| Crystal | Symmetry | System | Functional | Remark | Result | experiment |
|---|---|---|---|---|---|---|
| hexagonal In<sub>2</sub>GaAlO<sub>6</sub> | No. 187 | neutral Al self-interstitial, 30-atom supercell | DFT-LDA | - | maximum atomic displacement in the host lattice 0.791 angstrom | - |
| hexagonal TaW<sub>2</sub>Mo<sub>2</sub>N<sub>5</sub> | No. 187 | - | DFT (PBE) | - | bulk modulus B 350 GPa | - |
| GaAlNAs | R3m | (11-20) surface, 5.4 Å film | DFT (r2SCAN) | - | γ<sub>surf</sub> 0.57 J m⁻² | - |
| ordered InTe₀.₂₅Se₀.₂₅S₀.₅ | Cm | - | PET-OMAD-S+D3(BJ) (machine-learned potential) | - | softest optical mode frequency at q = 0 (negative if unstable) 31.22 1/cm | - |
| Au3Ag4In5 | Cm | - | DFT (PBEsol) | - | ΔE<sub>f</sub> -0.09 eV/atom | - |
| rhombohedral NaLuS<sub>2</sub>(11-20) slab | No. 166 | slab thickness = 7.7 Å | HSE06@PBE | - | electron affinity χ 2.14 eV | - |
| PtZnO2 | P4/nmm | sheet, 3 layers | rev-vdW-DF2 | - | valence band maximum below the vacuum level 5.92 eV | - |
| tetragonal ZnSnSb<sub>2</sub> | No. 122 | - | DFT (r2SCAN) | - | calculated direct gap E<sub>g</sub>,dir 0.236 eV | band gap = 0.4 eV |
| orthorhombic HfZr<sub>2</sub>Ni<sub>3</sub>Al<sub>3</sub> | No. 38 | - | DFT (PBEsol) | - | DOS within ~0.2 eV of E<sub>F</sub> 0.454 states/eV per atom | - |
| t-HfO<sub>2</sub>(100) slab | - | slab thickness = 7.2 Å | DFT (PBEsol) | - | electron affinity χ 2.23 eV | HfO2 (phase not stated): electron affinity = 2.7 eV |
| monoclinic SnPb<sub>2</sub>GeSi<sub>8</sub> | No. 8 | - | DFT (PBEsol) | - | ρ<sub>calc</sub> 4.781 g/cc; average nearest-neighbour interatomic distance 2.427 angstrom; a-axis length 15.10 angstrom; cell length b 4.063 angstrom; lattice constant c 9.786 angstrom; β angle of the conventional unit cell 106.0 degrees | - |
| orthorhombic HfSiO<sub>4</sub> | No. 65 | - | DFT (r2SCAN) | - | ΔE<sub>f</sub> -3.22 eV/atom | HfSiO4 (hafnon (zircon structure), I41/amd): formation enthalpy = -2050.6 kJ/mol (298 K, drop solution calorimetry) |
| Cu | - | thin (0001)-oriented layer, t ≈ 14 Å, outermost Cu atoms replaced with Co | DFT (PBEsol) | - | average nearest-neighbour interatomic distance 2.504 angstrom; geometric thickness (center to center of the outermost atoms) 12.29 angstrom; minimum distance d<sub>min</sub> from a substitution site to any atom in the rest of the slab 2.492 angstrom | - |
| monoclinic CaMgTe<sub>4</sub> | No. 14 | - | DFT (r2SCAN) | - | mean bond length at the Mg site for 6-fold coordination 2.982 angstrom; mean bond length at the Ca site for 6-fold coordination 3.182 angstrom | - |
| monoclinic CSi<sub>5</sub> | No. 12 | P on the C site, 1-in-6 replacement | PET-OMAD-S (machine-learned potential) | - | substitution energy E<sub>sub</sub> -0.89 eV | - |
| GeSb<sub>2</sub>Te<sub>4</sub> | - | neutral Te monovacancy (next to 3 Ge and 3 Sb) in a sheet, 28 atoms per supercell, pure elements as reference | DFT (r2SCAN) | - | E<sub>form</sub> 1.59 eV | - |
| trigonal TaMo<sub>3</sub>N<sub>4</sub>(10-10) slab | No. 164 | slab thickness = 12.3 Å | DFT (PBEsol) | - | DOS within ~0.2 eV of E<sub>F</sub> 0.464 states/eV per atom | - |
| trigonal CoCu | No. 164 | - | SevenNet-l3i5 (machine-learned potential) | - | softest optical mode frequency at q = 0 (negative if unstable) 71.96 1/cm | - |
| orthorhombic In<sub>3</sub>Al<sub>2</sub>As<sub>5</sub>(100) slab | No. 44 | slab thickness = 4.2 Å | DFT-LDA | doubtful: it includes the strain energy of another functional's geometry | γ<sub>surf</sub> 0.62 J m⁻² | - |
| Fe2Ni3 | R-3m | - | DFT (PBEsol) | - | magnetic moment per atom 1.37 Bohr magnetons per atom | Fe0.4Ni0.6 (alloy, Fm-3m): saturation moment per atom = 1.45 μB |
| body-centered cubic Mo(111) slab | - | slab thickness = 4.6 Å | DFT (PBE) | doubtful | DOS within ~0.2 eV of E<sub>F</sub> 0.694 states/eV per atom | - |
| GeP | C2/m | sheet, 2 layers | HSE06@PBE | - | electron affinity χ 3.90 eV | - |
| face-centered cubic Sr | - | substitutional La, 12.5% La substitution | DFT (PBE) | - | highest spin magnetic moment among all atomic sites 0.275 Bohr magnetons | - |
| TaB | - | thin (110)-oriented layer, thickness ≈ 11 Å | DFT (PBEsol) | - | work function Φ 4.49 eV | - |
| ZnSb2 | Pa-3 | (001) surface, 13.1 Å film | DFT-LDA | - | DOS within ~0.2 eV of E<sub>F</sub> 0.497 states/eV per atom | - |
| tetragonal BaPbSn<sub>2</sub>O<sub>6</sub>(100) slab | No. 121 | slab thickness = 5.8 Å | DFT (PBE) | - | γ<sub>surf</sub> 0.66 J m⁻² | - |
| CuAu-type NaBi(110) slab | - | slab thickness = 9.6 Å | r2SCAN+D4 | - | work function Φ 3.03 eV | - |
| orthorhombic Hg<sub>2</sub>ZnSTe<sub>2</sub> | No. 44 | - | DFT (PBEsol) | - | a-axis length 4.316 angstrom; cell length b 4.385 angstrom; lattice constant c 18.40 angstrom; ρ<sub>calc</sub> 7.190 g/cc; average nearest-neighbour interatomic distance 2.608 angstrom; separation of the closest pair of atoms 2.427 angstrom | - |
| monoclinic BaCaLiMgZn<sub>2</sub> | No. 6 | - | DFT (PBE) | - | DOS within ~0.4 eV of E<sub>F</sub> 0.663 states/eV per atom; excess enthalpy over a mechanical mixture of Amm2 BaCaMg<sub>2</sub>Zn<sub>2</sub> and Amm2 BaCaLi<sub>2</sub>Zn<sub>2</sub> -3.248 meV per atom | - |
| zinc-blende GaSb(110) slab | No. 216 | slab thickness = 17.1 Å | WC | - | valence band maximum below the vacuum level 4.47 eV | ionisation energy = 4.76 eV (single crystal, (110) face, photoelectric threshold) |
| hexagonal NbMoN<sub>2</sub> | No. 187 | Sn on the Mo site, 1-in-9 replacement | DFT (PBEsol) | - | substitution energy E<sub>sub</sub> 2.70 eV | - |
| rhombohedral Al<sub>2</sub>AsSb(11-20) slab | No. 160 | slab thickness = 8.5 Å | DFT (PBEsol) | - | valence band maximum below the vacuum level 5.09 eV | - |